Simulation summary

We ran DFT (LDA) on a nanosheet of cadmium dichloride (CdCl₂) and found that its ionization energy is 8.14 eV.
When the (0001) surface plane of dirhodium trioxide (Rh₂O₃) in R3̄c (4.7 Å thick film) is calculated with revPBE (remark: doubtful: it includes the strain energy of another functional's geometry), the surface energy is 0.96 J/m2.
We ran PET-MAD-S 1.6 (machine-learned potential) on LaAgZnAs₂ (112̄0) in P3m1 (8.6 Å thick film) and found that its surface energy is 0.75 J/m2.
When CuSn₄ (010) in Ccce (12.1 Å thick film) is calculated with DFT-PBE, the work function is 3.94 eV.
We ran PET-OMat-S (machine-learned potential) on α-cristobalite SiO2 in P41212 and found that its volume is 15.3 Å³/atom. Measurements on it find a volume of 14.11 Å³/atom (10 K, diffraction).
When Na₂ThF₆ (101̄0) in P6̄2m (15.6 Å thick film) is calculated with hybrid DFT (HSE06), the calculated band gap is 8.51 eV.
When a neutral Se vacancy (site 1 of 3) in InGa₃Se₃S in P3m1 (vs. pure elements, 32 atoms/cell) is calculated with PBE+D3(BJ), the defect formation energy is 1.68 eV.
We ran PW91 on Ga on the Ge site in magnesium germanium diphosphide (MgGeP₂) in Pna2₁ (substitution level 1/8) and found that its calculated widest gap near the Fermi level is 1.373 eV and its calculated gap between filled and empty levels is 0.000 eV. When undoped MgGeP2 (sphalerite, F-43m) is measured, the band gap is 2.0 eV.
When Ge₂Si₂C in R3m is calculated with PBE+D3, the density of states within about 0.4 eV of the Fermi level is 0.150 states/eV per atom.
We ran DFT-PBE on Ag5Cu2Al5 in P3m1 and found that its lattice constant a is 2.882 Å and its lattice constant c is 27.06 Å.
We ran revTPSS on LiIn₃ in Pm3̄m and found that its density of states within about 0.4 eV of the Fermi level is 0.385 states/eV per atom.
When InGaAlSbAs2 in Pm is calculated with PET-OMat-S+D3(BJ) (machine-learned potential), the shear modulus (Hill average) is 29.33 GPa, the Young's modulus (Hill average) is 75.10 GPa, the highest zone-centre vibration of the computed cell is 341.2 cm⁻¹, the energy of mixing from InGaAlAs3 and InGaAlSb3 in the Pm structure is 24.73 meV/atom, the Poisson's ratio (Hill average) is 0.280 and the Vickers hardness (empirical estimate) is 4.428 GPa.
We ran r²SCAN+rVV10 on a neutral Sc vacancy (site 2 of 3) in Sc₃InGa₂N₆ in Cm (calculated in a cell of 24 atoms) and found that its net spin moment of the cell is 3 μB and its largest spin moment on one atom is 0.504 μB.
When a neutral Sc vacancy (site 1 of 3) in Sc7AlN8 in Cmmm (32-atom cell) is calculated with DFT (LDA) (remark: doubtful), the net spin moment of the cell is 0.175 μB and the largest spin moment on one atom is 0.027 μB.
When a nanosheet of alpha-plumbous oxide in P4/nmm (thickness 1 layer) is calculated with DFT-PBE, the ionization energy is 4.60 eV.
When NiCu (100) in C2/m (12.1 Å thick film) is calculated with MEAM (force field), the surface energy is 1.33 J/m2.
We ran MACE-MPA-0 (machine-learned potential) on Zr substituting for Hf in rock-salt HfC in Fm-3m (1 in 16) and found that its substitution energy is 0.35 eV.
We ran DFT (LDA) on Ge₈S₂Se₃Te₃ in Pm and found that its calculated widest gap near the Fermi level is 0.575 eV and its calculated gap between filled and empty levels is 0.575 eV.
We ran DFT-PBEsol on a neutral Al antisite on the Li site in lithium aluminide (LiAl) in I4₁/amd (biaxially strained by -0.75% in the (001) plane, cell of 32 atoms) and found that its density of states within about 0.4 eV of the Fermi level is 0.223 states/eV per atom.
We ran DFT-PBE on S substituting for B (site 1 of 2) in FeNiB2 in Pmc21 (25% S) and found that its density of states within about 0.4 eV of the Fermi level is 0.616 states/eV per atom, its spin polarisation near the Fermi level is -35.72 %, its net spin moment of the cell is 2.894 μB and its largest spin moment on one atom is 1.543 μB.
When a (11-20) film of AuCd (about 8 Å thick, with Li for the outermost Cd) is calculated with PBE+D4 (remark: doubtful), the density of states within about 0.2 eV of the Fermi level is 0.352 states/eV per atom.
When NaTl-type LiZn (111) in Fd3̄m (14.2 Å thick film) is calculated with PET-OMat-S (machine-learned potential), the surface energy is 0.64 J/m2.
When a neutral Te vacancy (next to 3 Bi, 1 In and 2 Sb) in a sheet of Bi₂InSbTe₆ (vs. pure elements, 20 atoms/cell) is calculated with PW91 (remark: doubtful: it includes the strain energy of another functional's geometry), the defect formation energy is 1.40 eV.
We ran DFT (r2SCAN) on the (100) surface plane of cadmium metastannate (CdSnO₃) in C2/m (11.6 Å thick film) and found that its ionization energy is 7.21 eV.